[r2SCAN+D3(BJ)] TiZrSe4 (P2/m, no. 10), -0.75% equibiaxial strain in (100): atomic volume = 23.4 A^3/atom; vs measured: unstrained TiZrSe4 (P2/m): volume 23.13 Å³/atom (diffraction)
[PET-OMAD-S (machine-learned potential)] MoW3Ge3Si5 (P4mm, no. 99): softest optical mode frequency at q = 0 (negative if unstable) = 77.30 cm^-1
[DFT-PBEsol] TiSrO3 (P4mm, no. 99): calculated minimum vertical band gap = 2.232 eV; vs measured: TiSrO3 (cubic perovskite, Pm-3m): smallest direct gap 3.77 eV (single crystal, 300 K, spectroscopic ellipsometry)
[DFT-PBEsol] Sc3NSe3 (P-62m), -1.5% uniaxial strain along [11-20]: average Poisson strain = 0.389 %
[DFT-PBE] tetragonal TiCaO3, -1% equibiaxial strain in (001): atomic volume = 11.3 A^3/atom; vs measured: unstrained TiCaO3 (I4/mcm): volume 11.76 Å³/atom (298 K, diffraction)
[DFT-PBE] 2H-SiC (P63mc), started as wurtzite: ΔE relative to R3m = 2.76 meV/atom
[DFT-PBE] fcc Ti: bulk modulus B = 108 GPa; vs measured: Ti (α, P63/mmc): bulk modulus 108.4 GPa
[DFT-r2SCAN] Ge2Al2Se5 (P-3m1, no. 164) (remark: doubtful): DOS within ~0.2 eV of E_F = 0.030 states/eV per atom
[DFT (LDA)] NiAs-type VS (P63/mmc): DOS within ~0.2 eV of E_F = 0.778 states/eV per atom, average band velocity magnitude at E_F = 3.447 10⁵ m/s
[DFT-r2SCAN] AlGa2Sb3 (P3m1, no. 156): D_calc = 5.067 g/cm³, average nearest-neighbor distance ⟨d_NN⟩ = 2.658 Å, cell length a = 4.349 Å, unit cell dimension c = 21.28 Å, mean Sb-site bond distance (CN = 4) = 2.662 Å
[PBE+D3(BJ)] ZnSnO2 (P4mm) (remark: doubtful): m_e* = 0.32 m0
[DFT-PBEsol] AgPt3 (Cmmm, no. 65), -1.5% uniaxial deformation along [001]: cell length a = 5.571 Å, b lattice parameter = 8.053 Å, unit cell dimension c = 2.706 Å, D_calc = 18.96 g/cm³, average nearest-neighbor distance ⟨d_NN⟩ = 2.706 Å, minimum first-shell coordination distance d_min of Pt = 2.706 Å